{"formula": "B2NP", "sg": "P3m1", "xc": "PBE", "lattice constant a [Å]": 2.898, "lattice constant c [Å]": 4.873, "density [g/cm³]": 3.120, "mean distance to the nearest neighbour [Å]": 1.700, "mean distance from P to its 4 nearest neighbours [Å]": 1.885}
{"formula": "low quartz (SiO2)", "observed": "formation enthalpy -910.94 kJ/mol (alpha quartz)", "xc": "PBEsol", "formation energy [eV per atom]": -2.88}
{"formula": "rock-salt NaCl", "sg": "Fm-3m", "case": "(001) surface, 14.0 Å film", "observed": "bulk NaCl (Fm-3m): band gap 8.5 eV", "xc": "vdW-DF-cx", "theoretical band gap [eV]": 5.28}
{"formula": "SrCd2PSb", "sg": "P3m1", "case": "(11-20) surface, 4.5 Å film", "xc": "MACE-MPA-0 (machine-learned potential)", "surface energy [J/m²]": 0.49}
{"formula": "TaMnB4", "sg": "R3m", "case": "under +1% of biaxial strain in the (0001) plane", "xc": "PBEsol", "lattice constant a [Å]": 3.025, "lattice constant c [Å]": 19.95}
{"formula": "Ca2SnPBr3", "sg": "P4/mmm", "xc": "MACE-MPA-0 (machine-learned potential)", "formation energy [eV per atom]": -1.41}
{"formula": "Co", "sg": "Fm-3m", "case": "(001) surface plane, 7.0 Å film", "observed": "Co (Fm-3m): mean surface energy 1.95 J/m² (solid-vapour, near melting point)", "xc": "PBE", "surface energy [J/m²]": 2.52}
{"formula": "rocksalt InP", "case": "(001) surface plane, 10.9 Å film", "observed": "InP (F-43m): surface energy 0.86 J/m² ((110) face, fracture surface energy)", "xc": "MACE-MPA-0 (machine-learned potential)", "surface energy [J/m²]": 0.23}